In the lab, unstrained C (diamond, Fd-3m) shows a band gap of 5.45 eV (298 K). Within DFT-r2SCAN, cubic diamond (C) (+3% biaxial (110) strain at constant perpendicular cell length) is found to have a calculated band gap of 4.0 eV. Ge$_{3}$Si$_{2}$Sn in No. 156 (-1.5% uniaxial strain parallel to [1$\bar{1}$00]) was studied in DFT-PBEsol, where its lattice constant a equals 4.018 Å, its lattice constant c equals 9.970 Å, its density equals 4.636 g/cm³, its mean distance to the nearest neighbour equals 2.430 Å, its shortest distance from Ge to its first shell of neighbours equals 2.399 Å and its longest distance from Ge to its first shell of neighbours equals 2.636 Å. In experiments on CsI3Pb (Pnma), the volume is 44.39 Å³/atom (293 K, diffraction). Within DFT (LDA), alpha-CsI$_{3}$Pb in No. 221 is found to have a volume of 47 Å³/atom. ordered Sc$_{0.5}$In$_{0.5}$N in No. 166 was studied in DFT-PBE, where its formation energy equals -0.8 eV/atom. S$_{4}$Se$_{4}$Sn$_{2}$WZr in No. 12 was studied in MACE-MPA-0 (machine-learned potential), where its volume equals 25 Å³/atom. PdPt$_{2}$Te$_{3}$ in No. 36 (+2% biaxial (001) strain at constant perpendicular cell length) was studied in PET-OMat-S (machine-learned potential), where its energy relative to the unstrained cell equals 10.69 meV/atom and its mean in-plane stress, positive in tension equals 3.599 GPa. An isolated sheet of Mo$_{2}$S$_{5}$SeTa was studied in DFT-r2SCAN (remark: doubtful), where its work function equals 6.0 eV. WRu2Al in Fm-3m (on the lattice of WFe2Al) was studied in DFT-PBEsol, where its density of states within about 0.2 eV of the Fermi level equals 0.739 states/eV per atom and its mean Fermi velocity equals 3.230 10⁵ m/s. HfO$_{8}$Si$_{2}$Sn in No. 8 was studied in mBJ, where its mean electron effective mass equals 0.51 m_e. C14 Laves phase Co$_{2}$Nb was studied in DFT-PBEsol, where its density of states within about 0.4 eV of the Fermi level equals 1.477 states/eV per atom, its spin polarisation near the Fermi level equals -6.03 % and its largest spin moment on one atom equals 0.577 μB. An isolated sheet of NbSe$_{2}$Te$_{2}$Zr was studied in DFT (LDA), where its formation energy equals -0.8 eV/atom. Co$_{2}$Mn$_{2}$N in No. 123 was studied in PET-OMat-S (machine-learned potential) (remark: without LO-TO splitting), where its highest zone-center phonon frequency equals 727 cm-1. Within SCAN, ordered GaP$_{0.5}$Sb$_{0.5}$ in No. 166 (remark: doubtful: it includes the strain energy of another functional's geometry) is found to have a formation energy of 0.0 eV/atom. Within DFT (LDA), rock-salt InN is found to have a shear modulus (Hill average) of 109.8 GPa, a Young's modulus (Hill average) of 276.1 GPa, an elastic constant C11 of 306.6 GPa, an elastic constant C12 of 130.9 GPa and an elastic constant C44 of 127.5 GPa. Experiment gives F6KSb (P42/mcm) at ambient pressure a = 5.16, c = 10.07 Å (single crystal, single-crystal X-ray diffraction). Experiment gives F6KSb (cubic, Ia-3) at ambient pressure a density of 3.457 g/cm³. Within DFT-PBEsol, F$_{6}$KSb in No. 132 (under 5 GPa) is found to have a lattice constant a of 5.047 Å, a lattice constant c of 9.119 Å, a density of 3.930 g/cm³, a mean distance to the nearest neighbour of 1.961 Å, a shortest distance from Sb to its first shell of neighbours of 1.888 Å and a longest distance from Sb to its first shell of neighbours of 1.911 Å. BaO$_{6}$SrTi$_{2}$ in No. 25 (under 3 GPa) was studied in rigid-ion Morse (force field) (remark: doubtful), where its volume equals 12 Å³/atom.